First-principles data

[PBE+U] EuLa3Rh2Al14 (space group Imm2): lattice constant a = 6.155 Å, lattice constant b = 6.160 Å, lattice constant c = 22.03 Å
[DFT (PBEsol)] InGa2N3 (space group P3m1): lattice constant a = 3.290 Å, lattice constant c = 8.130 Å, density = 6.455 g/cm³, mean distance to the nearest neighbour = 1.968 Å
[DFT (r2SCAN)] beta-Y2Si2O7 (space group C2/m), -3% biaxial strain in the (100) plane: lattice constant a = 7.013 Å, lattice constant b = 8.724 Å, lattice constant c = 4.594 Å, density = 4.154 g/cm³, mean distance to the nearest neighbour = 1.730 Å, shortest distance from O to its first shell of neighbours = 1.611 Å [experimental value: Y2Si2O7 (C2/m): a = 6.873, b = 8.97, c = 4.718 Å (298 K, on the paper's own axes); unstrained Y2Si2O7 (keiviite, monoclinic, thortveitite group, C2/m): density 4.05 g/cm³]
[PBE+D3(BJ)] gamma-InSe (space group R3m): lattice constant a = 4.037 Å, lattice constant c = 24.90 Å, density = 5.493 g/cm³, mean distance to the nearest neighbour = 2.661 Å [experimental value: a = 4, c = 24.946 Å (γ-3R, single crystal), density 5.59 g/cm³ (rhombohedral)]
[DFT (PBEsol)] BiFeO3 (space group R3c), spins alternating (0001) planes: lattice constant a = 5.544 Å, lattice constant c = 13.65 Å, density = 8.580 g/cm³, mean distance to the nearest neighbour = 2.007 Å [experimental value: BiFeO3 (R3c): density 8.4 g/cm³; BiFeO3 (R3c): a = 5.572, c = 13.835 Å (10 K, diffraction)]
[DFT (r2SCAN)] ordered Mg0.25Zn0.75O (space group P3m1): lattice constant a = 3.252 Å, lattice constant c = 10.36 Å, density = 4.978 g/cm³, mean distance to the nearest neighbour = 1.973 Å
[DFT (PBE)] Hf3TaNb2C6 (space group P-3m1), -1.2% biaxial strain in the (11-20) plane: lattice constant a = 3.197 Å, lattice constant c = 15.65 Å, density = 11.58 g/cm³, mean distance to the nearest neighbour = 2.238 Å, shortest distance from C to its first shell of neighbours = 2.223 Å, longest distance from C to its first shell of neighbours = 2.310 Å
[DFT (PBE)] AuCuSn2 (space group Pnnm), +2% uniaxial strain along [001]: lattice constant a = 5.316 Å, lattice constant b = 7.320 Å, lattice constant c = 4.480 Å, density = 9.486 g/cm³, mean distance to the nearest neighbour = 2.727 Å, shortest distance from Au to its first shell of neighbours = 2.658 Å
[PBE+D3(BJ)] ordered MoS1.5Te0.5 (space group P3m1): lattice constant a = 3.230 Å, lattice constant c = 12.46 Å, density = 6.131 g/cm³, mean distance to the nearest neighbour = 2.458 Å, shortest distance from S to its first shell of neighbours = 2.397 Å, longest distance from S to its first shell of neighbours = 2.420 Å
[DFT (PBEsol)] ordered Mg0.5Zn0.5O (space group Cm), -1.5% biaxial strain in the (001) plane: lattice constant a = 11.54 Å, lattice constant b = 3.221 Å, lattice constant c = 5.669 Å, density = 4.324 g/cm³, mean distance to the nearest neighbour = 1.959 Å, shortest distance from O to its first shell of neighbours = 1.953 Å
[DFT (PBE)] CeNiSi2 (space group Cmcm), -3% biaxial strain in the (001) plane: lattice constant a = 3.988 Å, lattice constant b = 15.83 Å, lattice constant c = 4.144 Å, density = 6.473 g/cm³, mean distance to the nearest neighbour = 2.451 Å, shortest distance from Si to its first shell of neighbours = 2.252 Å [experimental value: unstrained CeNiSi2 (CeNiSi2 type, Cmcm): density 6.12 g/cm³ (X-ray density, X-ray diffraction)]
[DFT (PBEsol)] ordered Mg0.5Cd0.5Te (space group P3m1): lattice constant a = 4.576 Å, lattice constant c = 7.463 Å, density = 4.810 g/cm³, mean distance to the nearest neighbour = 2.796 Å, shortest distance from Te to its first shell of neighbours = 2.786 Å, longest distance from Te to its first shell of neighbours = 2.815 Å
[DFT (r2SCAN)] ordered Ge0.25Si0.75O2 (space group C2): lattice constant a = 7.058 Å, lattice constant b = 7.050 Å, lattice constant c = 6.928 Å, density = 2.744 g/cm³, mean distance to the nearest neighbour = 1.626 Å, β of the conventional cell = 90.22 °
[DFT (PBE)] InAlO3 (space group Cm): lattice constant a = 12.14 Å, lattice constant b = 3.131 Å, lattice constant c = 6.470 Å, density = 5.359 g/cm³, mean distance to the nearest neighbour = 1.917 Å, β of the conventional cell = 106.9 °
[DFT (r2SCAN)] KAu3S2 (space group C2/m), +1.5% uniaxial strain along [001]: lattice constant a = 17.91 Å, lattice constant b = 4.416 Å, lattice constant c = 8.849 Å, density = 7.298 g/cm³, mean distance to the nearest neighbour = 2.471 Å, shortest distance from S to its first shell of neighbours = 2.307 Å
[DFT (PBEsol)] Na3In (space group I4/mmm), at 4 GPa: lattice constant a = 4.546 Å, lattice constant c = 9.255 Å, density = 3.191 g/cm³, mean distance to the nearest neighbour = 3.215 Å, shortest distance from Na to its first shell of neighbours = 3.215 Å, longest distance from Na to its first shell of neighbours = 3.243 Å
[DFT (PBEsol)] MnFeCo4Ni2 (space group P3m1), +2% biaxial strain in the (0001) plane: lattice constant a = 2.502 Å, lattice constant c = 15.77 Å, density = 9.005 g/cm³, mean distance to the nearest neighbour = 2.420 Å, shortest distance from Mn to its first shell of neighbours = 2.374 Å, longest distance from Mn to its first shell of neighbours = 2.502 Å
[DFT (PBE)] TiO2 (space group Pnma), -1.5% biaxial strain in the (001) plane: lattice constant a = 5.888 Å, lattice constant b = 3.715 Å, lattice constant c = 9.226 Å, density = 2.629 g/cm³, mean distance to the nearest neighbour = 1.831 Å, shortest distance from Ti to its first shell of neighbours = 1.774 Å [experimental value: unstrained TiO2 (rutile, P42/mnm): density 4.26 g/cm³ (specific gravity)]
[DFT (PBEsol)] ordered Hf0.5Ti0.5Ge (space group Pmma), +3% biaxial strain in the (001) plane: lattice constant a = 7.806 Å, lattice constant b = 3.908 Å, lattice constant c = 4.514 Å, density = 8.964 g/cm³, mean distance to the nearest neighbour = 2.761 Å, shortest distance from Hf to its first shell of neighbours = 2.761 Å
[DFT (PBEsol)] CrWVO6 (space group P-421m), +1.2% biaxial strain in the (001) plane: lattice constant a = 4.652 Å, lattice constant c = 8.651 Å, density = 6.789 g/cm³, mean distance to the nearest neighbour = 1.942 Å, shortest distance from W to its first shell of neighbours = 1.927 Å, longest distance from W to its first shell of neighbours = 1.966 Å
[DFT (PBE)] CuZnSn2O6 (space group R3): lattice constant a = 5.336 Å, lattice constant c = 14.22 Å, density = 6.566 g/cm³, mean distance to the nearest neighbour = 2.051 Å
[DFT (PBE)] CaSn3O4, freestanding sheet: lattice constant a = 4.281 Å, lattice constant b = 7.274 Å, mean distance to the nearest neighbour = 2.194 Å, height between the outermost atoms = 2.226 Å, shortest distance from O to its first shell of neighbours = 2.121 Å, longest distance from O to its first shell of neighbours = 2.330 Å
[DFT (PBE)] β-SrSi2 (space group I4_1/amd): lattice constant a = 4.465 Å, lattice constant c = 13.83 Å, density = 3.465 g/cm³, mean distance to the nearest neighbour = 2.624 Å, shortest distance from Si to its first shell of neighbours = 2.337 Å, longest distance from Si to its first shell of neighbours = 2.498 Å [experimental value: a = 4.429, c = 13.842 Å (diffraction), density 3.51 g/cm³ (α-ThSi2 type, high-pressure high-temperature synthesised form, X-ray diffraction)]
[DFT (PBE)] LaYAl2O6 (space group R32): lattice constant a = 5.362 Å, lattice constant c = 13.00 Å, density = 5.813 g/cm³, mean distance to the nearest neighbour = 2.003 Å, shortest distance from O to its first shell of neighbours = 1.907 Å, longest distance from O to its first shell of neighbours = 1.932 Å